First-principles data

r²SCAN run on Ca2WO5 (Pnma) finished: 5d-projected electron count per W site in the occupied bands = 3.1, normalized first moment of the occupied W 5d projected density of states about the VBM = -4.29 eV, 2p-projected electron count per O site in the occupied bands = 5.0, normalized first moment of the occupied O 2p projected density of states about the VBM = -2.18 eV
r²SCAN run on YCo2Cu (R3m) finished: optical dielectric constant (real part, 633 nm) = -1.9, imaginary part of the dielectric function at 633 nm = 20
r²SCAN run on Rb3NiO2 (P4_12_12) finished: formation energy = -1.11 eV/atom
r2SCAN+rVV10 run on Ca2TeAt2 (P-3m1) finished: average QTAIM charge of Ca = 1.48 e, average QTAIM charge of Te = -1.49 e, average QTAIM charge of At = -0.74 e
r2SCAN+rVV10 run on C6H6FeN3O2S (P-1) finished: hole effective mass at 13° from [110] = 4.0 m_0, hole effective mass at 28° from [1−10] = 8.1 m_0, hole effective mass at 11° from [10−1] = 18 m_0
r2SCAN+rVV10 run on Ba3Sr2Mg2Au4 (P-3m1) finished: R at λ = 450 nm = 66 %, R at λ = 550 nm = 66 %, R at λ = 633 nm = 69 %, R at λ = 650 nm = 70 %
r2SCAN+rVV10 run on La6Sb2As3Se (C2/m) finished: mean energy of the filled antimony 5p states measured from the Fermi level = -2.02 eV, 4s-projected electron count per As site in the occupied bands = 1.5, mean energy of the filled arsenic 4s states measured from the Fermi level = -10.35 eV, 4p-projected electron count per As site in the occupied bands = 3.8, mean energy of the filled arsenic 4p states measured from the Fermi level = -2.37 eV, 4p-projected electron count per Se site in the occupied bands = 4.6
r2SCAN+rVV10 shifted to the HSE06 gap run on C11H17NO (C2) finished: n(0) = 1.66, electronic contribution to the dielectric constant = 2.75, n at 589 nm = 1.68, static electronic birefringence = 0.159, optical anisotropy Δn (589 nm) = 0.177, νd = 36
r²SCAN run on Sc2PdGa9 (P4/mmm) finished: CIE 1976 lightness = 87, a* value = 0.00, CIE 1976 b* coordinate = 1, CIELAB chroma = 1
r2SCAN+rVV10 run on Ba8Bi3SbBr4 (R-3m) finished: average QTAIM charge of Ba = 1.34 e, average QTAIM charge of Bi = -1.79 e, average QTAIM charge of Sb = -1.85 e, average QTAIM charge of Br = -0.88 e
r²SCAN run on Mg6NiBi2 (P-62m) finished: formation energy = -0.19 eV/atom
r²SCAN run on Sr2Pd3GaSn4 (P-4m2) finished: average volume per atom = 23.5 Å^3/atom
r²SCAN run on NdPdGe2 (Cmcm) finished: ρλ product along the least favorable axis = 29.9 ×10⁻¹⁶ Ω m²
r²SCAN run on B-type scandium oxide (C2/m) finished: bulk modulus K = 190 GPa; vs measured: Sc2O3 (Ia-3): bulk modulus = 188 GPa (isothermal)
r²SCAN run on MgPd6Pt (P4/mmm) finished: average volume per atom = 15.1 Å^3/atom
r2SCAN + spin-orbit coupling run on cesium periodate (Pnma) finished: valence-band spin splitting Δv = 0.00 meV, valence-band spin-splitting constant = 0.00 eV Å, CB spin splitting = 0.00 meV, coefficient α of the linear-in-k spin splitting in the conduction band = 0.00 eV Å
r²SCAN run on Ca4YAg5 (P4/mmm) finished: rigidity modulus = 17.9 GPa, modulus of elasticity in tension = 47.3 GPa, Poisson's ratio ν = 0.32, crystallographic density Dx = 5.28 g/cc, bulk modulus (K) = 44.3 GPa, elastic anisotropy index Aᵁ = 0.09
r²SCAN run on TiWB (Cmcm) finished: density of states at the Fermi level with spin-orbit coupling = 0.47 per eV per atom, E_coh (SOC) = 6.75 eV/atom
r²SCAN run on VPt9Sn2 (P4/mmm), 119Sn Mössbauer spectrum finished: Sn IS vs. CaSnO3 or SnO2 = 1.40 mm/s, Sn quadrupole splitting = -0.12 mm/s, zz component of the Sn electric-field-gradient tensor in its principal axis system = 1.50 ×10²¹ V/m², (Vxx − Vyy)/Vzz at the Sn site = 0.00
HSE06 run on FeRhO4 (P21/c) finished: maximum magnitude of the atomic-sphere moment μ(Fe) = 3.80 μB, maximum magnitude of the atomic-sphere moment μ(Rh) = 0.67 μB, maximum magnitude of the atomic-sphere moment μ(O) = 0.11 μB
r²SCAN run on Y2Ga2Al (P4/mbm) finished: rigidity modulus = 53.8 GPa, modulus of elasticity in tension = 131 GPa, Poisson's ratio ν = 0.22, crystallographic density Dx = 5.26 g/cc, bulk modulus (K) = 78.3 GPa, elastic anisotropy index Aᵁ = 0.43
r2SCAN+rVV10 run on Eu2AgTe4 (P-4m2) finished: total magnetic moment per atom = 1.92 μB per atom
r²SCAN run on Ca6Mg3Zn (P2_1/m) finished: zz component of the Zn electric-field-gradient tensor in its principal axis system = -1.24 ×10²¹ V/m², (Vxx − Vyy)/Vzz at the Zn site = 0.45, magnitude of the Zn quadrupole coupling constant = 3.67 MHz, maximum zinc nuclear quadrupole resonance (NQR) frequency = 1.06 MHz
r²SCAN run on Cu3Ga (Imm2) finished: PDOS(EF) of copper 3d orbitals per eV per atom of Cu = 0.094, PDOS(EF) of gallium 4s orbitals per eV per atom of Ga = 0.076, PDOS(EF) of gallium 4p orbitals per eV per atom of Ga = 0.36